crystal  symmetry  case  experimental value  method  remark  theoretical energy gap [eV]
orthorhombic Ga2SeTe2  Imm2  -  Ga2SeTe2 (defect zincblende with ordered vacancy planes, F-43m): band gap 1.22 eV (optical transmission and reflectance)  HSE06  -  1.96
In2GaAlAs4  Cm  on the lattice of In2GaAlSb4  -  B1WC  doubtful: the k-mesh, or the interpolation on it, may be too coarse  0.28
rhombohedral chromium(III) chloride  R-3c  -  CrCl3 (phase not stated): band gap 3.0 eV (bulk)  r²SCANh  -  2.70
cubic Ga3Ca  Pm-3m  -  -  PBEsol+D3(BJ)  -  0.00
tetragonal ordered In0.5Al0.5P0.75As0.25  P-4m2  -  -  HSE06  -  1.89
powellite (calcium molybdate)  -  -  band gap 4.5 eV (tetragonal scheelite, single crystal, optical absorption)  evGW@r²SCAN  -  6.29
orthorhombic Al3AuSc2  Pmm2  -  -  HSE12s  -  0.00
tetragonal Al2InPAs2  I-4m2  -  -  HSE06  -  2.06
tetragonal Al2Ni3AuTi2  P-4m2  -  -  r²SCAN  -  0.00
trigonal ordered Hf0.6Zr0.4S1.2Se0.8  P3m1  under an applied pressure of 2 GPa  -  HISS  -  1.08
ZrTiAu  Imma  on the lattice of ZrTiIr  -  HSE06  -  0.00
tetragonal ordered Hf0.5Ti0.5Zn  P4mm  -  -  PBEsol  -  0.00